Calculated properties

formula  symmetry  system  observed  method  remark  result
Pd₁₁Zr₉  I4/m  external pressure of 8 GPa  Pd11Zr9 (I4/m) at ambient pressure: a = 10.31, c = 6.94 Å  r2SCAN meta-GGA  -  length of lattice vector a 10.22 Å; c-axis lattice parameter 6.720 Å; density 9.427 g/cm3; mean nearest-neighbor separation 2.735 Å; shortest Pd–X distance (X in the first shell) 2.702 Å; maximum first-shell bond length around palladium 3.360 Å
CuAu₃  Pmmn  -  -  r2SCAN meta-GGA  -  maximum first-shell bond length around copper 2.861 Å
γ-molybdenum monocarbide  -  -  MoC (phase not stated): Debye temperature 620 K  DFT (PBEsol)  -  Debye temperature (elastic) 818.0 K
AlIn₅P₅Sb  P3m1  uniaxially strained by +2% along [1-100], zero transverse strain  -  r2SCAN meta-GGA  -  mean nearest-neighbor separation 2.542 Å; shortest P–X distance (X in the first shell) 2.363 Å; maximum first-shell bond length around phosphorus 2.595 Å
CoPdNi₆  P4/mmm  -  -  MACE-MPA-0 (machine-learned potential)  -  minimum optical phonon frequency ω_min at the Γ point (imaginary modes negative) 129.2 1/cm
UGe₃  Pm-3m  -  -  MACE-MPA-0 (machine-learned potential)  -  K_0 119 GPa
C₂₀H₁₄N₄  P-1  external pressure of 6 GPa  -  DFT-LDA  -  calculated min. direct gap 1.813 eV
Cs₂N₃Cl  P4/mbm  -  -  PBEsol+D3(BJ)  doubtful  direction-averaged hole mass m_h (harmonic mean) 2.342 m0
Ni₂SrBa₃P₂O₁₂  P-4m2  -  -  DFT (PBEsol)  -  calculated energy band gap 0.00 eV
Ta5V3N8  Amm2  -  -  DFT (PBEsol)  -  Debye temperature (elastic) 652.7 K
Sn₄GeSi₃  Cm  +1.6% biaxial strain in (001), no Poisson relaxation  -  r2SCAN meta-GGA  -  density of states N(E) averaged over approximately E_F ± 0.2 eV 0.037 states/eV per atom; strain energy 5.801 meV atom⁻¹; ⟨σ_∥⟩ (tension positive) 2.127 GPa
CoRh₂Ge  I4/mmm  -  -  DFT (PBEsol)  without LO-TO splitting  maximum zone-center phonon frequency (no LO-TO splitting) 255 1/cm